crystal  space group  system  experimental value  theory  remark  result
cubic barium titanium oxide  -  -  volume = 12.86 Å³/atom (diffraction)  MS2  -  V/N 12.8 Å³/atom
orthorhombic Pt₁₀Zn₃Sn₃  Amm2  +2.4% biaxial strain parallel to (100)  -  GGA-PBEsol  -  unit-cell parameter a 7.821 angstrom; lattice constant b 7.868 angstrom; c lattice constant 8.274 angstrom; mass per unit volume 16.33 g/cc; nearest-neighbor distance averaged over all atoms 2.681 angstrom; distance from zinc to the closest atom in its first coordination shell 2.611 angstrom
InGaScAlSe6  Cm  -  -  GGA-PBEsol  doubtful: it includes the strain energy of another functional's geometry  formation energy from the elements -0.79 eV per atom
orthorhombic IrAgCuIn  Pmmm  -  -  vdW-DF-C09  -  V/N 15.6 Å³/atom
W3ReSe8  P-6m2  -1.6% uniaxial strain along [11-20]  -  PBE+D3(BJ)  -  D(E) averaged from about 0.4 eV below to about 0.4 eV above EF 0.244 states/eV per atom; ΔE vs. the undeformed cell 2.318 meV/atom; axial stress under uniaxial loading (tensile positive) -2.515 GPa
trigonal In₄Te₂SeS  P3m1  -  -  HSE06@PBE  -  computed Eg^dir 0.278 eV
monoclinic InGa₂As₃  Pm  Pm ordering, 44% unlike pairs  -  GGA-PBEsol  -  energy per atom referenced to the Pm-ordered phase with 50% unlike pairs -1.858 meV/atom
tetragonal scheelite NaO₄I  -  -1.5% biaxial strain parallel to (001)  unstrained NaO4I (I41/a): refractive index = 1.743 (powder, at 589 nm, along c, grain immersion in white light)  GGA-PBE  -  lowest Γ-point phonon frequency excluding acoustic modes (imaginary reported as negative) 78.84 cm^-1; mean electronic dielectric constant ε∞ 3.154; direction-averaged n(0) 1.776
hexagonal HfZr  P-6m2  4.5 GPa  -  DFT-LDA  doubtful  avg. Fermi velocity vF 2.973 10⁵ m/s
ErNiP  P63/mmc  -  -  GGA-PBE  4f levels left out  computed band gap on the k-point mesh, which may exceed the true gap (0 if below 0.1 eV) 0.00 eV
rhombohedral Sb₂Se₂Te  R-3m  +3% (0001) biaxial strain, out-of-plane dimension fixed  -  PBE0@PBE  -  computed Eg^dir 1.020 eV
AgCrP₂Se₆  -  2D slab, uniaxially strained in-plane by +3.6%, normal to a shortest lattice vector  -  WC  -  largest single-site spin moment (m_max) 2.748 μ_B
TaVO5  Pmn21  -  -  GGA-PBE  -  computed bandgap 1.72 eV
monoclinic Ga₄TeSe₃  P2/m  +1.5% biaxial strain parallel to (001)  -  PBE+D3(BJ)  -  V/N 26.5 Å³/atom
trigonal Ge₂SbGaTe₅  P3m1  +1% biaxial strain parallel to (0001)  -  rev-vdW-DF2  -  ε⊥ (normal to the (0001) plane) -1.157 %
HfSeO  -  2D slab, +0.5% in-plane biaxial strain  -  r²SCAN  doubtful  ionization potential 3.84 eV
CdFeBr4  -  sheet  -  GGA-PBEsol  -  DOS(EF) 0.775 states/eV per atom; spin polarisation of the electronic states near the Fermi level -100 %; largest single-site spin moment (m_max) 3.447 μ_B
monoclinic WMoS₂Se₂  Cm  +0.8% axial strain in the [010] direction  -  PBE+D3(BJ)  -  ΔE vs. the undeformed cell 0.687 meV/atom; axial stress under uniaxial loading (tensile positive) 1.565 GPa
In3Ga2Al3N8  P3m1  +2.4% uniaxial strain along [11-20]  -  GGA-PBE  -  average strain perpendicular to the loading direction -0.620 %
hexagonal AlB₅As₆  P-6m2  -  -  PBE+D3(BJ)  -  V/N 19.1 Å³/atom
monoclinic copper diphosphide  P2₁/c  +0.75% [010]/[001] shear strain  -  DFT-LDA  doubtful  conduction-band effective mass 0.36 m0
ZrSnO4  Cmmm  -3% biaxial strain in the (010) plane  -  GGA-PBE  -  lowest Γ-point phonon frequency excluding acoustic modes (imaginary reported as negative) 72.02 cm^-1
hexagonal InGaSSe  P-6m2  uniaxial [0001] strain of -3%, laterally clamped  -  SevenNet-0+D3(BJ) (machine-learned potential)  without LO-TO splitting  maximum zone-center phonon frequency (no LO-TO splitting) 281 cm^-1
orthorhombic Ta₂AsP  Imm2  -2% biaxial strain parallel to (001)  -  GGA-PBE  -  D(E) averaged from about 0.2 eV below to about 0.2 eV above EF 0.136 states/eV per atom; ΔE vs. the undeformed cell 15.21 meV/atom; average of the two in-plane principal stresses (tension taken as positive) -7.291 GPa
tetragonal Ge₂SiN₄  I-42d  +2% biaxial strain parallel to (001)  -  GGA-PBEsol  -  unit-cell parameter a 6.870 angstrom; c lattice constant 6.473 angstrom; mass per unit volume 4.988 g/cc; nearest-neighbor distance averaged over all atoms 1.781 angstrom; distance from germanium to the closest atom in its first coordination shell 1.859 angstrom; maximum distance from Ge to its first-shell neighbors 1.867 angstrom
monoclinic NbWV₂O₈  P2/m  -1.5% axial strain in the [100] direction  -  MACE-MPA-0 (machine-learned potential)  doubtful: it relaxed to a cell whose proportions differ from the given one's by over 8%  V/N 11.6 Å³/atom
delta-AuSn  P63/mmc  -  -  MACE-MPA-0 (machine-learned potential)  -  elastic constant C44 16.49 GPa
low quartz (silicon dioxide)  -  -  volume = 12.55 Å³/atom (diffraction)  MACE-MPA-0 (machine-learned potential)  -  V/N 13.4 Å³/atom
monoclinic CdHg₂Se₃  Cm  -  -  Stillinger-Weber (force field)  -  isotropic shear modulus μ (Hill approximation) 22.53 GPa; VRH Young's modulus 59.09 GPa
rhombohedral LuIn₃O₆  R3  -  -  SevenNet-0+D3(BJ) (machine-learned potential)  -  formation energy from the elements -2.20 eV per atom
monoclinic HfZrSe₂Te₂  P2/m  -  -  rev-vdW-DF2  -  mass per unit volume 6.833 g/cc; nearest-neighbor distance averaged over all atoms 2.749 angstrom; unit-cell parameter a 6.534 angstrom; lattice constant b 3.830 angstrom; c lattice constant 6.637 angstrom; interaxial angle β in the conventional cell 92.55 deg
AlB2-type ScB2  P6/mmm  -  -  DFT-LDA  without LO-TO splitting  maximum zone-center phonon frequency (no LO-TO splitting) 801 cm^-1